Calculated properties

crystal & space group & system & method & result & experiment \\
\hline
MgZrHg6 & P-6m2, No. 187 & - & PBE & D_calc 12.24 g/cm^3; average nearest-neighbor distance 3.063 angstrom; cell length a 6.487 angstrom; cell length c 4.912 angstrom; mean bond length between the Zr site and its 12 nearest neighbours 3.155 angstrom & - \\
α-Zr & P63/mmc, No. 194 & - & PBE & D_calc 6.511 g/cm^3; cell length a 3.223 angstrom; cell length c 5.174 angstrom & density = 6.506 g/cm³ (hexagonal, 293 K), a = 3.23 Å (hexagonal) \\
Ga2AlP3 & Cmc21, No. 36 & Cmc21-ordered, unlike-pair fraction 56% & PBEsol & D_calc 3.550 g/cm^3; average nearest-neighbor distance 2.355 angstrom; cell length a 3.843 angstrom; lattice parameter b 19.96 angstrom; cell length c 6.327 angstrom & - \\
PtNiSi & F-43m, No. 216 & under biaxial strain of +1.5% in the (110) plane & PBEsol & D_calc 11.27 g/cm^3; average nearest-neighbor distance 2.360 angstrom; minimum first-shell distance around Si 2.356 angstrom; first-shell Si bond distance (max.) 2.407 angstrom; perpendicular strain ε⊥ along the (110) normal -1.877 % & - \\
AlSb & - & - & PBE & D_calc 4.096 g/cm^3; average nearest-neighbor distance 2.695 angstrom; cell length a 6.225 angstrom; mean bond length between the Al site and its 4 nearest neighbours 2.695 angstrom & density = 4.26 g/cm³ (300 K), a = 6.136 Å (sphalerite, 298 K) \\
Nb2TiWO8 & Cm, No. 8 & - & PBEsol & D_calc 6.065 g/cm^3; average nearest-neighbor distance 1.918 angstrom; cell length a 12.31 angstrom; lattice parameter b 4.000 angstrom; cell length c 6.375 angstrom; conventional-cell β 108.0 deg & - \\
rutile-type WO2 & - & - & PBE & D_calc 10.63 g/cm^3; average nearest-neighbor distance 1.980 angstrom; cell length a 4.997 angstrom; cell length c 2.701 angstrom; mean bond length between the W site and its 6 nearest neighbours 2.032 angstrom & WO2 (P21/c): density = 10.8 g/cm³ \\
HfTaCN & Pmn21 & - & PBEsol & D_calc 13.88 g/cm^3; average nearest-neighbor distance 2.227 angstrom & - \\
Cd6STe5 & P-4m2, No. 115 & - & r²SCAN & D_calc 5.566 g/cm^3; average nearest-neighbor distance 2.775 angstrom; cell length a 4.572 angstrom; cell length c 19.19 angstrom; mean bond length between the Cd site and its 4 nearest neighbours 2.793 angstrom & - \\
Si3CSn2 & P3m1, No. 156 & 8 GPa & PBEsol & D_calc 5.546 g/cm^3; average nearest-neighbor distance 2.268 angstrom; minimum first-shell distance around Si 1.834 angstrom; first-shell Si bond distance (max.) 2.940 angstrom; relative volume variation -20.37 % & - \\
Na2AgAl3O6 & C2/m, No. 12 & C2/m-ordered, unlike-pair fraction 56% & PBEsol & D_calc 4.634 g/cm^3; average nearest-neighbor distance 2.046 angstrom; cell length a 11.11 angstrom; lattice parameter b 8.639 angstrom; cell length c 4.997 angstrom; conventional-cell β 98.67 deg & - \\
TiSSe & P63mc & - & PBE+D3(BJ) & D_calc 4.417 g/cm^3; average nearest-neighbor distance 2.451 angstrom; cell length a 3.416 angstrom; cell length c 11.82 angstrom; mean bond length between the Ti site and its 6 nearest neighbours 2.477 angstrom & - \\
PdS & Fm-3m, No. 225 & - & PBE & D_calc 7.131 g/cm^3; average nearest-neighbor distance 2.526 angstrom; cell length a 5.053 angstrom; shortest interatomic distance involving Pd 2.526 angstrom & PdS (B34, P42/m): density = 6.6 g/cm³ \\
BaCaTi2O6 & Fm-3m, No. 225 & - & PBE & D_calc 4.932 g/cm^3; average nearest-neighbor distance 2.144 angstrom; cell length a 7.922 angstrom; mean bond length between the Ca site and its 12 nearest neighbours 2.801 angstrom & - \\
cubic Rb2TeI6 & - & - & PBE & D_calc 4.154 g/cm^3; average nearest-neighbor distance 3.246 angstrom; cell length a 11.92 angstrom; avg. 1NN shell distance (I site) 2.969 angstrom & - \\
GaTaC2 & P63mc & - & PBE & D_calc 8.169 g/cm^3; average nearest-neighbor distance 2.035 angstrom; cell length a 3.439 angstrom; cell length c 10.90 angstrom; mean bond length between the Ta site and its 4 nearest neighbours 2.064 angstrom & - \\
Pt7Li & Fm-3m, No. 225 & - & PBEsol & D_calc 19.56 g/cm^3; average nearest-neighbor distance 2.741 angstrom; cell length a 7.753 angstrom; mean bond length between the Li site and its 12 nearest neighbours 2.741 angstrom & a = 7.725 Å (diffraction) \\
SrHfMoO6 & F-43m, No. 216 & - & PBE & D_calc 5.970 g/cm^3; average nearest-neighbor distance 2.040 angstrom; cell length a 7.987 angstrom; mean bond length between the Sr site and its 12 nearest neighbours 2.825 angstrom & - \\
Au & - & - & PBE & D_calc 18.26 g/cm^3; average nearest-neighbor distance 2.937 angstrom; cell length a 4.153 angstrom; mean bond length between the Au site and its 12 nearest neighbours 2.937 angstrom & density = 19.32 g/cm³ (cast), a = 4.079 Å (fcc, 298 K, X-ray diffraction) \\
MgZnSe2 & Pmc21 & - & PBE & D_calc 4.065 g/cm^3; average nearest-neighbor distance 2.512 angstrom; cell length a 4.144 angstrom; lattice parameter b 7.206 angstrom; cell length c 6.775 angstrom; mean bond length between the Se site and its 4 nearest neighbours 2.543 angstrom & - \\
SnPbSSe & R3m, No. 160 & - & PBE & D_calc 6.599 g/cm^3; average nearest-neighbor distance 2.983 angstrom; cell length a 4.267 angstrom; cell length c 20.91 angstrom; mean bond length between the Sn site and its 6 nearest neighbours 2.986 angstrom & - \\
AuCuGa2O4 & P-6m2, No. 187 & - & PBEsol & D_calc 8.419 g/cm^3; average nearest-neighbor distance 1.946 angstrom; cell length a 2.984 angstrom; cell length c 11.87 angstrom; mean bond length between the Au site and its 2 nearest neighbours 2.083 angstrom & - \\
Cd3In2 & P-3m1 & - & PBE & D_calc 7.017 g/cm^3; average nearest-neighbor distance 3.033 angstrom; cell length a 4.844 angstrom; cell length c 6.602 angstrom; avg. 1NN shell distance (Cd site) 3.204 angstrom & - \\
CsCl-type CsBr & - & - & PBEsol & D_calc 4.610 g/cm^3; average nearest-neighbor distance 3.679 angstrom; cell length a 4.248 angstrom; mean bond length between the Cs site and its 8 nearest neighbours 3.679 angstrom & density = 4.44 g/cm³ (cubic), a = 4.287 Å (CsCl type, 288 K) \\
NbSSe & R3m, No. 160 & - & PBE+D3(BJ) & D_calc 5.736 g/cm^3; average nearest-neighbor distance 2.505 angstrom; cell length a 3.360 angstrom; cell length c 18.12 angstrom; mean bond length between the Nb site and its 6 nearest neighbours 2.530 angstrom & - \\
HfPtSi & Pnma, No. 62 & - & PBEsol & D_calc 14.12 g/cm^3; average nearest-neighbor distance 2.546 angstrom; cell length a 6.519 angstrom; lattice parameter b 3.867 angstrom; cell length c 7.495 angstrom; mean bond length between the Pt site and its 6 nearest neighbours 2.615 angstrom & a = 6.544, b = 3.88, c = 7.5 Å (X-ray diffraction, on the paper's own axes) \\
PdIn3 & Immm, No. 71 & - & PBEsol & D_calc 8.431 g/cm^3; average nearest-neighbor distance 2.799 angstrom; cell length a 3.068 angstrom; lattice parameter b 4.516 angstrom; cell length c 12.82 angstrom; mean bond length between the Pd site and its 10 nearest neighbours 2.853 angstrom & - \\
TiNbCu6 & Pmm2, No. 25 & - & r²SCAN & D_calc 8.401 g/cm^3; average nearest-neighbor distance 2.523 angstrom; cell length a 4.279 angstrom; lattice parameter b 5.542 angstrom; cell length c 4.351 angstrom; mean bond length between the Nb site and its 12 nearest neighbours 2.652 angstrom & - \\
WMo & Cmmm, No. 65 & - & PBE & D_calc 14.57 g/cm^3; average nearest-neighbor distance 2.746 angstrom; cell length a 3.167 angstrom; lattice parameter b 4.487 angstrom; cell length c 4.488 angstrom; shortest interatomic distance involving W 2.746 angstrom & - \\
MnP-type PdSi & Pnma & - & PBE & D_calc 7.421 g/cm^3; average nearest-neighbor distance 2.458 angstrom; cell length a 5.638 angstrom; lattice parameter b 3.453 angstrom; cell length c 6.183 angstrom; mean bond length between the Pd site and its 10 nearest neighbours 2.685 angstrom & density = 7.693 g/cm³ (MnP type, X-ray density), a = 5.65, b = 3.4, c = 6.15 Å (powder, X-ray diffraction, on the paper's own axes) \\
ZrSiO4 & Pmc21, No. 26 & - & PBE & D_calc 2.884 g/cm^3; average nearest-neighbor distance 1.759 angstrom; cell length a 5.990 angstrom; lattice parameter b 8.289 angstrom; cell length c 4.251 angstrom; mean bond length between the Zr site and its 4 nearest neighbours 2.037 angstrom & ZrSiO4 (zircon, I41/amd): density = 4.7 g/cm³ (mineral) \\
Co2Ni2PtSi3 & Pm, No. 6 & - & PBE & D_calc 8.594 g/cm^3; average nearest-neighbor distance 2.325 angstrom; cell length a 5.638 angstrom; lattice parameter b 2.757 angstrom; cell length c 6.400 angstrom; conventional-cell β 91.71 deg & - \\